Calculated properties

* AuInO2 [P6_3/mmc], +1.2% strain applied along the [11-20] axis: GGA-PBEsol (remark: doubtful) density of states within about 0.2 eV of the Fermi level 0.063 states/eV per atom
* NiCoSi2 [P4/mmm]: GGA-PBEsol density of states within about 0.2 eV of the Fermi level 0.521 states/eV per atom, mean Fermi velocity 3.966 10⁵ m/s
* orthorhombic ZnSiN2 [Pna21], -0.5% biaxial strain in the (001) plane: r²SCAN computed band gap 4.0 eV
* CrSBr [Pmmn], spins alternating (010) planes: rev-vdW-DF2 largest spin moment on one atom 2.777 μB, energy relative to the ferromagnetic start 54.85 meV per Cr atom [experiment: CrSBr (orthorhombic FeOCl-type, Pmmn): ordered moment = 3.09 μB (for Cr, 1.8 K, neutron powder diffraction)]